Computed values

r²SCAN predicts that C₄Mo₂SiTi (P3m1) has a V/N of 12.3 Å³/atom.

Measurements on Au2CaSi2 (I4/mmm) find a volume of 18.70 Å³/atom (diffraction). HSEsol gives Au₂CaSi₂ (Fmmm) a V/N of 18.4 Å³/atom.

PET-OMat-S (machine-learned potential) predicts that Hg₂MgTe₃ (Cm) has a V/N of 36.0 Å³/atom.

When unstrained ZrO2 (P21/c) is measured, the volume is 11.88 Å³/atom (diffraction). rigid-ion Morse (force field) gives rutile-type zirconium dioxide (+1% isotropic strain within the (001) plane) a V/N of 13.0 Å³/atom.